Computed values

With PET-OMat-S (machine-learned potential), we obtain for Fe3Pt2Mn (space group P4/mmm) a B0 of 229 GPa. With PET-OMat-S (machine-learned potential), we obtain for Co5Ni2Cu (space group #156) a C44 of 68.09 GPa, a Poisson's ratio from the Hill-averaged bulk and shear moduli of 0.289, a longitudinal sound speed in the polycrystalline material of 5.617 km/s, a polycrystalline transverse sound velocity of 3.060 km/s and a Debye temperature derived from elastic moduli of 458.1 K. Calculations on Ga3AlN4 (space group P3m1) (+1.6% uniaxial strain along [0001], other dimensions held) with PBE0@PBE yield a theoretical bandgap energy of 4.12 eV. In experiments on Ga3AlN4 (alloy, P63mc), the band gap is 3.95 eV (film, 106 nm, 300 K, spectroscopic ellipsometry). Calculations on Ba2CoGa3 (space group #69) with DFT-PBE yield a maximum site-projected spin moment of 0.920 Bohr magnetons. Calculations on InGa2As3 (space group #156) with PBEsol+D4 yield an average volume per atom of 24.0 Å3/atom. With HSE06@PBE, we obtain for ordered NaTa0.5Nb0.5O3 (space group #148) a theoretical bandgap energy of 4.21 eV. With DFT-PBEsol, we obtain for TiMoSi2 (space group #31) (+4.5% [001]/[100] shear strain) a density of states within about 0.2 eV of the Fermi energy of 0.508 states/eV per atom, an elastic strain energy of 8.210 meV per atom and a shear stress τ of 4.121 GPa. Calculations on GeSi2N4 (space group #6) (ε_biax = -0.75% in the (100) plane) with GFN1-xTB (tight binding) yield a direction-averaged hole mass mh (harmonic mean) of 2.021 m_e, an elastic strain energy of 1.240 meV per atom and an avg. in-plane stress (+ = tension) of -2.257 GPa. With MACE-MPA-0 (machine-learned potential), we obtain for CSi7 (space group #38) (ε_biax = -1.2% in the (100) plane) an average volume per atom of 17.4 Å3/atom. Calculations on ordered Mg0.25Cd0.25Zn0.5O (space group #156) (ε_[11-20] = +2%, uniaxial) with DFT (LDA) yield a direction-averaged hole mass mh (harmonic mean) of 0.595 m_e. Calculations on Nb2V2CN3 (space group #65) with DFT-PBEsol yield an average volume per atom of 9.7 Å3/atom. With DFT (LDA), we obtain for SnSi5 (space group #12) (ε_biax = -3% in the (100) plane) a distance from Si to its farthest first-shell neighbor of 2.554 Å and a strain perpendicular to the (100) plane of 2.300 %.